We ran PET-MAD-S 1.6+D3(BJ) (machine-learned potential) on ordered Cd₀.₆₂₅Hg₀.₃₇₅S (space group P3m1) (-3% biaxial strain in the (0001) plane) and found that its total energy per atom referenced to zero strain is 12.28 meV per atom and its avg. in-plane stress (+ = tension) is -2.574 GPa.
We ran PBEsol+SOC on SnTi₂ (space group I4/mmm) and found that its electronic density of states near the Fermi level (within about 0.2 eV) is 1.064 states/eV per atom.
When IrTa₂W₂ (space group I4/mmm) is calculated with r²SCAN, the mean atomic volume is 16.4 Å³ per atom.
We ran PBEsol on B₂NiPt (space group Pmn2₁) and found that its B_0 is 236 GPa.
We ran WC on AgBiF₂Se (space group Cmcm) (remark: doubtful: it includes the strain energy of another functional's geometry) and found that its formation energy per atom is -1.24 eV/atom.
We ran PBEsol on BaCu (space group R3̄m) and found that its electronic density of states near the Fermi level (within about 0.2 eV) is 0.640 states/eV per atom, its intraband plasma energy for polarisation parallel to the c axis is 2.552 eV, its ⟨ρλ⟩ (orientational average) is 27.85 10⁻¹⁶ Ω m², its in-plane ρλ product is 25.02 10⁻¹⁶ Ω m² and its out-of-plane (c-axis) ρλ product is 35.98 10⁻¹⁶ Ω m².
When TiV2CN2 (space group P3m1) is calculated with PET-OMat-S (machine-learned potential), the formation energy per atom is -0.93 eV/atom.
When barium monoferrite (BaFe₂S₄) (space group I4/m) is calculated with evGW0@r2SCAN, the calculated bandgap energy is 3.15 eV.
We ran PBEsol on ordered In₀.₇₅Al₀.₂₅P (space group I4̄2m) (-0.8% biaxial strain in the (100) plane) and found that its calculated minimum direct energy gap is 1.172 eV. In experiments on In0.75Al0.25P (alloy, P63mc), the band gap is 2.05 eV (nanostructure, 300 K, cathodoluminescence).
When FH₄N (space group P6₃mc) (at 12 GPa) is calculated with HSE06, the unit-cell parameter a is 4.368 Å, the lattice constant c is 5.264 Å, the ρ_calc is 1.414 g/cm³, the mean NN distance is 1.112 Å, the shortest center-to-vertex distance in the N coordination polyhedron is 1.025 Å and the longest N bond length in the first coordination shell is 1.029 Å. In experiments on FH4N (solid, P63mc) at ambient pressure, the density is 1.009 g/cm³ (298 K). In experiments on FH4N (wurtzite, P63mc) at ambient pressure, a = 4.439, c = 7.165 Å (298 K).
When Ag₂Al₃Cu (space group P3m1) is calculated with PBEsol, the resistivity ρ at 300 K is 7.5 μΩ-cm.
We ran PET-MAD-S 1.6 (machine-learned potential) on YScInN3 (space group P3m1) (-1.5% biaxial strain in the (10-10) plane) and found that its total energy per atom referenced to zero strain is 6.776 meV per atom and its avg. in-plane stress (+ = tension) is -5.857 GPa.
When ordered Na₀.₅Li₀.₅SnI₃ (space group R3) is calculated with PET-MAD-S 1.6 (machine-learned potential), the lowest zone-center optical phonon frequency (negative if imaginary) is 36.56 cm⁻¹.
We ran MACE-MPA-0 (machine-learned potential) on CdK₂O₂ (space group I4/mmm) and found that its elastic stiffness constant C44 is 8.20 GPa, its Poisson's ratio from the Hill-averaged bulk and shear moduli is 0.295, its polycrystalline longitudinal sound velocity is 3.774 km s⁻¹, its v_t (polycrystal) is 2.037 km s⁻¹ and its Debye characteristic temperature from elastic data is 238.4 K.
When SnHf2SiO8 (space group Cmmm) is calculated with GW (G0W0 from r2SCAN), the calculated minimum direct energy gap is 3.990 eV.
We ran HSE12s+SOC on Pb4SnS3Se2 (space group Imm2) (-2% biaxial strain in the (100) plane) and found that its mean atomic volume is 26.5 Å³ per atom.
When Mo₃Nb₃Pt₂ (space group R32) is calculated with HSE06, the calculated bandgap energy is 0.00 eV.
When Au₂Nb (space group P6/mmm) (at 12 GPa) is calculated with vdW-DF-cx, the electronic density of states near the Fermi level (within about 0.2 eV) is 0.297 states/eV per atom and the mean Fermi speed is 6.557 10⁵ m/s.
We ran HSE06 on Ca₆Se₈Zr (space group Fm3̄m) (-1.5% biaxial strain in the (001) plane) (remark: without LO-TO splitting) and found that its maximum zone-center phonon frequency (no LO-TO splitting) is 270 cm⁻¹.
We ran PET-OMat-S (machine-learned potential) on LaNbGe (space group P4/nmm) and found that its B_0 is 52 GPa.
When NbPd₃Zn₂ (space group P4/mmm) is calculated with MACE-MPA-0 (machine-learned potential), the mean atomic volume is 15.1 Å³ per atom.
We ran PET-MAD-S 1.6 (machine-learned potential) on SbYZr (space group P4/nmm) and found that its mean atomic volume is 25.6 Å³ per atom.
We ran PET-OMAD-S (machine-learned potential) on ordered LiZn₀.₅Cd₀.₅InSe₃ (space group P1) and found that its formation energy per atom is -0.75 eV/atom.
When Br₂I₂Sn (space group C2/c) (at 4.5 GPa) is calculated with HSE06+D3(BJ), the mean atomic volume is 30.8 Å³ per atom.